First-principles data

With LDA, we obtain for the TiCo<sub>2</sub>Hg(110) surface (Fm-3m, #225) (4.3 Å thin film) a work function of 4.7 eV.
With GGA-PBEsol, we obtain for the (110) surface of rock-salt YN (Fm-3m) (8.6 Å film) a work function of 2.7 eV.
Calculations on the (110) surface of CoCu2 (C2/m) (4.7 Å film) with r²SCAN yield a work function of 4.2 eV.
As measured, C (graphene monolayer, P63/mmc) has a work function of 4.4 eV (monolayer, UPS). With vdW-DF-cx, we obtain for a sheet of graphite (C) (P63/mmc) (3 layers) (remark: doubtful) a work function of 4.6 eV.
Calculations on a (111)-cut slab of Al (thickness of about 9 Å, with substitution of the outermost Al by In) with r²SCAN yield a work function of 3.8 eV.
Calculations on the Ru<sub>2</sub>Cu<sub>3</sub>Al<sub>5</sub>(110) surface (C2/m, #12) (7.9 Å thin film) with r²SCAN yield a work function of 4.5 eV.
With RPBE, we obtain for the (001) surface of Ta6Mo (C2/m) (21.7 Å film) a work function of 3.1 eV.
Experimentally, TaSi2 (P6422) has a work function of 4.75 eV. Calculations on the TaSi<sub>2</sub>(001) surface (I4/mmm, #139) (16.3 Å thin film) with RPBE yield a work function of 4.1 eV.
With GGA-PBE, we obtain for the MgZrRuGa(110) surface (F-43m, #216) (9.1 Å thin film) a work function of 3.5 eV.
Calculations on the IrPd(11-20) surface (R-3m, #166) (6.8 Å thin film) with r²SCAN yield a work function of 4.8 eV.
In experiments on the (111) surface of Pd (Fm-3m), the work function is 5.55 eV ((111) face). Calculations on the Pd(111) surface (Fm-3m, #225) (13.4 Å thin film) with GGA-PBE yield a work function of 5.3 eV.
With GGA-PBE, we obtain for the (010) surface of PdNiGeSi (Pmc21) (6.1 Å film) a work function of 4.2 eV.
Experimentally, InSe (R3m) has a work function of 4.5 eV ((001) face, XPS secondary-electron cutoff). With GGA-PBEsol, we obtain for the InSe(010) surface (Pnnm, #58) (16.6 Å thin film) a work function of 4.3 eV.
Calculations on a two-dimensional (2D) nanosheet of TaSn<sub>2</sub>S<sub>5</sub>Se (Cm, #8) (2-layer slab) with LDA (remark: doubtful) yield a work function of 6.0 eV.
When Zr (P63/mmc) is measured, the work function is 4 eV. Calculations on the (11-20) surface of α-Zr (P63/mmc) (9.7 Å film) with GGA-PBE yield a work function of 3.1 eV.
Calculations on a (100) film of InBi (about 10 Å thick) with LDA yield a work function of 4.2 eV.
Calculations on neutral Te on the Bi site (Te<sub>Bi</sub>) in a sheet of SrBiTe<sub>2</sub>F (20 atoms per supercell) with r²SCAN (remark: doubtful: the k-mesh, or the interpolation on it, may be too coarse) yield a work function of 4.4 eV.
Calculations on the Si<sub>2</sub>CGe(11-20) surface (P3m1, #156) (8.5 Å thin film) with LDA yield a work function of 4.5 eV.
With PBE+rVV10L, we obtain for the MnRhP<sub>4</sub>(110) surface (P2/m, #10) (4.8 Å thin film) (remark: doubtful) a work function of 4.8 eV.
With GGA-PBEsol, we obtain for the TaGeSi(0001) surface (P3<sub>2</sub>12, #153) (8.9 Å thin film) a work function of 4.3 eV.
With GGA-PBE, we obtain for the Cu<sub>4</sub>Zn(110) surface (I4/m, #87) (4.1 Å thin film) a work function of 4.2 eV.
Calculations on the Mn<sub>3</sub>Ir(10-10) surface (P6<sub>3</sub>/mmc, #194) (8.9 Å thin film) with GGA-PBE (remark: doubtful) yield a work function of 4.8 eV.
As measured, TaSe2 (P63/mmc) has a work function of 5.5 eV (film, 4 layers, in-situ ultraviolet photoemission). With LDA, we obtain for a two-dimensional (2D) nanosheet of TaSe<sub>2</sub> (P6<sub>3</sub>/mmc, #194) (3-layer slab) a work function of 5.7 eV.
With LDA, we obtain for the CrWB<sub>2</sub>(010) surface (Amm2, #38) (4.5 Å thin film) (remark: doubtful) a work function of 4.9 eV.